SiGe7 (space group P-4m2), -3% uniaxial strain along [001] by M06 => calculated direct gap Eg,dir 1.097 eV
orthorhombic nickel monophosphide (space group Cmcm, #63) by SevenNet-0 (machine-learned potential) => ΔHf -0.4 eV/atom
rhombohedral Al2Zr5B3 (space group R-3m, #166) by PET-OMat-S (machine-learned potential) => average volume per atom 18 A^3/atom
tetragonal SnZrSi2O8 (space group I-4, #82) by r²SCAN => calculated direct gap Eg,dir 3.720 eV
trigonal zinc(II) sulfide (space group P3m1, #156) by PET-OMat-S+D3(BJ) (machine-learned potential) => ΔHf -0.9 eV/atom; vs lab value: ZnS (phase not stated): formation enthalpy = -205.98 kJ/mol (298.15 K)
N (space group Immm) by HSE06+D3(BJ) => calculated direct gap Eg,dir 9.683 eV; vs lab value: N2 (Pa-3): optical gap = 8.5 eV (film, 6 K, VUV absorption)
orthorhombic SnAl2Cu3 (space group Amm2, #38) by r²SCAN => ΔHf 0.0 eV/atom
tetragonal ZnPd2Fe (space group I4/mmm, #139), spins up-down-up-down by PBEsol => average nearest-neighbour interatomic distance 2.635 Å
orthorhombic FePdSrAs2 (space group F222, #22) by PBEsol => electronic density of states near the Fermi level (within about 0.4 eV) 0.579 states/eV per atom, max. atomic spin moment ms 2.265 μ_B
tetragonal Mn4HfSc (space group P4/mmm, #123) by PET-OMat-S (machine-learned potential) => lowest Γ-point phonon frequency excluding acoustic modes (imaginary reported as negative) 86.79 cm⁻¹
MgSn2HgSe4 (space group P2/m) by MS-B86bl (remark: doubtful: it includes the strain energy of another functional's geometry) => ΔHf -0.5 eV/atom
cubic germanium(II) selenide by rev-vdW-DF2 => average volume per atom 22 A^3/atom; vs lab value: GeSe (Pnma): volume = 22.91 Å³/atom (diffraction)
monoclinic NaSeO2F (space group P2_1/m, #11) by vdW-DF-cx => average volume per atom 16 A^3/atom
trigonal ZnSnSe2 (space group P3m1, #156) by r2SCAN+D3(BJ) => single-crystal elastic constant C33 28.93 GPa, single-crystal elastic constant C44 8.69 GPa, Poisson's ratio (Voigt–Reuss–Hill average) 0.286
C6H8N8O8 (space group C2/m), at 6 GPa by HSE06+D3 => calculated direct gap Eg,dir 1.844 eV, mh* (harmonic average over directions) 0.908 mₑ
cubic Zn4P (space group Pm-3m, #221) by vdW-DF2 => calculated band gap 0.0 eV
cubic CdBa2SeO6 (space group Fm-3m, #225) by vdW-DF3-opt2 (remark: without LO-TO splitting) => top zone-centre optical mode 642 cm⁻¹
Cu4CdHgSn2Se4Te4 (space group Amm2) by PET-OMat-S (machine-learned potential) => average volume per atom 28 A^3/atom
orthorhombic NbGeO4 (space group Cmmm, #65), +1% biaxial strain in the (001) plane by PET-OMAD-S (machine-learned potential) => average volume per atom 11 A^3/atom
tetragonal TaCs2OBr5 (space group I4mm, #107), at 6 GPa by ωB97X => calculated band gap 7.4 eV
FeCo2PtN (space group P4/mmm), +1% biaxial strain in the (001) plane by PBEsol => average volume per atom 11 A^3/atom
SnF4 (space group C2/c) by vdW-DF-cx => calculated direct gap Eg,dir 2.079 eV
tetragonal NiMn4Ta5 (space group P4/mmm, #123) by PBEsol => electronic density of states near the Fermi level (within about 0.2 eV) 0.579 states/eV per atom
tetragonal NiRh4Sr2P3 (space group P-4m2, #115) by r²SCAN => electronic density of states near the Fermi level (within about 0.2 eV) 0.558 states/eV per atom, spin polarisation near the Fermi level 1.76 %, max. atomic spin moment ms 0.584 μ_B
orthorhombic titanium(IV) carbide (space group Cmmm, #65) by PBEsol+DMFT => maximum long-time d-shell magnetic moment in the paramagnetic phase 0.047 μ_B, max. d-shell μ_inst 1.508 μ_B, mass enhancement factor 1.102
orthorhombic Zn2AgMgSe4 (space group Ama2, #40) by PBEsol => average volume per atom 24 A^3/atom
orthorhombic Sn5C4O (space group Immm, #71), +3% biaxial strain in the (001) plane, other dimensions held by MACE-MPA-0 (machine-learned potential) => strain energy per atom 27.53 meV/atom, average in-plane stress (σxx + σyy)/2 (tensile > 0) 9.773 GPa
orthorhombic Zn2SnCuO4 (space group Pmm2, #25) by PBEsol => total magnetic moment per atom 0.1 μB/atom
VW3Se7Te (space group P3m1) by HSE12s => calculated band gap 0.0 eV
ilmenite-type ZnSiO3 (space group R-3) by TPSSh => calculated direct gap Eg,dir 5.337 eV
monoclinic scandium trichloride (space group P2_1/c, #14), at 8 GPa by rev-vdW-DF2 => me* 2.23 mₑ
W2CoAl3 (space group R-3m), +1.5% biaxial strain in the (0001) plane by LDA (VWN) => electronic density of states near the Fermi level (within about 0.2 eV) 0.308 states/eV per atom